Computed values

Task: estimate the PET-OMAD-S (machine-learned potential) result for the (110) surface of Au in Fm-3m (11.4 Å film).
Answer: surface energy 1.22 J/m²
Measurements on Au (Fm-3m) find a mean surface energy of 1.41 J/m² (at melting point, in vacuum, zero creep).

Task: estimate the DFT (PBE) result for chalcopyrite AGS(110) in I4̄2d, no. 122 (8.2 Å thick film).
Answer: ionization potential 5.96 eV

Q: What does DFT (PBEsol) give for SrCaZrRuO6 in I-4 (remark: doubtful: the cell and its end members may not have kept one structure)?
A: The energy of mixing from Sr2ZrRuO6 and Ca2ZrRuO6 in the I4/m structure is 4.320 meV/atom.

Q: What does r2SCAN meta-GGA give for Cd₄Mg₂S₃Se₃ in P3̄m1, no. 164 (remark: doubtful: the average over energy may be far from the value at the Fermi level itself, and can even change the other way)?
A: The density of states within about 0.4 eV of the Fermi level is 0.034 states/eV per atom.

Q: What does DFT-LDA give for Y₂CdSe₄ in I4₁/amd, no. 141?
A: The theoretical widest gap near the Fermi level is 0.352 eV and the theoretical gap between filled and empty levels is 0.352 eV.

Q: What does HSE06 hybrid DFT give for PbSn₄Te₅(110) in I4/mmm, no. 139 (9.7 Å thick film)?
A: The theoretical smallest direct gap is 0.780 eV.

Q: What does rSCAN give for CsCl-type caesium iodide(110) (19.1 Å thick film)?
A: The ionization potential is 5.21 eV.
When CsI (Pm-3m) is measured, the ionisation energy is 6.45 eV (photoelectric threshold).

Task: estimate the SCAN result for bcc elemental iron in Im3̄m, no. 229.
Answer: density of states within about 0.4 eV of the Fermi level 0.827 states/eV per atom, spin polarisation near the Fermi level 13.63 % and largest spin moment on one atom 2.384 μB
In the lab, Fe (Im-3m) shows an ordered moment of 2.2 μB (for Fe, neutron scattering).

Q: What does DFT (PBE) give for Ta substituting for Sc in ScCd3 in P63/mmc (1 in 6)?
A: The substitution energy is 2.41 eV.

Task: estimate the DFT (PBEsol) result for niobium monoarsenide(100) in I4₁md, no. 109 (8.6 Å thick film).
Answer: surface energy 2.60 J/m²

Q: What does DFT (PBEsol) give for a neutral Bi vacancy (site 2 of 2) in a sheet of GeBi₂Te₄ (28-atom simulation cell, biaxially strained in-plane by +1%) (remark: doubtful: the moment doesn't fit the electron count, so bands are partly filled on this k-mesh)?
A: The net spin moment of the cell is 0.783 μB and the largest spin moment on one atom is 0.116 μB.

Q: What does DFT (PBEsol) give for KRb2Ti3P3Br6 in P-62m?
A: The volume is 28.5 Å³ per atom.

Q: What does r2SCAN meta-GGA give for Pb₃ZrTi₂O₉ in Pm, no. 6?
A: The theoretical widest gap near the Fermi level is 2.443 eV and the theoretical gap between filled and empty levels is 2.443 eV.

Q: What does DFT (PBEsol) give for Se substituting for S in galena (lead sulphide) in Fm3̄m, no. 225 (1 in every 16 substituted) (remark: doubtful: it includes the strain energy of another functional's geometry)?
A: The substitution energy is 0.25 eV.

Task: estimate the PET-OMAD-S (machine-learned potential) result for InGaAlP3 in P3m1.
Answer: lowest optical phonon at the zone centre (negative if imaginary) 52.60 cm⁻¹

Task: estimate the DFT (PBE) result for Ga₂Al₃As₂Sb₃(010) in Cm, no. 8 (6.4 Å thick film).
Answer: electron affinity 4.76 eV

Q: What does DFT (PBE) give for the (100) surface of GeSiO4 in P-421m (6.5 Å film)?
A: The ionization potential is 8.43 eV.

Task: estimate the DFT (PBEsol) result for the (11-20) surface of TiTaC2 in R-3m (7.7 Å film).
Answer: density of states within about 0.2 eV of the Fermi level 0.359 states/eV per atom

Task: estimate the DFT (PBE) result for GeCSi₃ in Cm, no. 8 (remark: doubtful: the cell and its end members may not have kept one structure).
Answer: energy of mixing from Ge2Si3 and C2Si3 in the Cm structure -24.43 meV/atom

Q: What does PBE+D3(BJ) give for an isolated sheet of gallium(II) selenide?
A: The electron affinity is 3.98 eV.

Q: What does PBE0@PBE give for the (100) surface of Ge5Si in I-4m2 (8.1 Å film, hydrogen-capped)?
A: The theoretical band gap is 2.36 eV.

Q: What does DFT (PBEsol) give for the (11-20) surface of Cd2Mn3Te5 in R3m (9.0 Å film) (remark: not the ground state)?
A: The ionization potential is 4.56 eV.

Task: estimate the PBE0 result for Sb₂SeS₂ in Pnma, no. 62 (remark: doubtful: it includes the strain energy of another functional's geometry).
Answer: energy of mixing from Sb2Se3 and Sb2S3 in the Pnma structure 15.09 meV/atom

Q: What does PBE0@PBE give for an isolated sheet of PbSnO₂ in P4/nmm, no. 129 (3 monolayers) (remark: doubtful)?
A: The electron affinity is 2.01 eV.